When Hf3Si2 [P4/mbm] is calculated with PET-OMat-S (machine-learned potential), the volume is 18.1 A^3/atom. When rocksalt rubidium fluoride [Fm-3m, No. 225] (-2% biaxial strain in the (110) plane) is calculated with RPBE+D3, the volume is 24.9 A^3/atom. Experimentally, unstrained RbF (Fm-3m) has a volume of 22.43 Å³/atom (diffraction). We ran GGA-PBEsol on LuTaO4 (lutetium tantalate) [I-4m2, No. 119] and found that its volume is 14.2 A^3/atom. Measurements on LuTaO4 (P2/c) find a volume of 11.92 Å³/atom (diffraction). We ran SevenNet-0 (machine-learned potential) on WVSi2 [Pmc2_1, No. 26] and found that its volume is 13.8 A^3/atom. We ran GGA-PBE on Hf2Ni3Si4 [Cmce, No. 64] and found that its volume is 13.5 A^3/atom. We ran PET-OMat-S (machine-learned potential) on CuNi2AgAl4 [P4/mmm, No. 123] and found that its volume is 13.3 A^3/atom. When Ta2S5 [Pmm2, No. 25] is calculated with GGA-PBEsol, the volume is 22.0 A^3/atom. We ran PBE+D3(BJ) on In2SeS [R3m, No. 160] (at 6 GPa) and found that its volume is 24.1 A^3/atom.